Task: estimate the rSCAN result for SnO2 (space group C2221).
Answer: theoretical band gap 2.8 eV
As measured, SnO2 (rutile, P42/mnm) has a band gap of 3.8 eV (powder, UV-vis-NIR diffuse reflectance).

Task: estimate the revTPSS result for CuHg4P3 (space group P-6m2) (at 1 GPa).
Answer: theoretical band gap 0.0 eV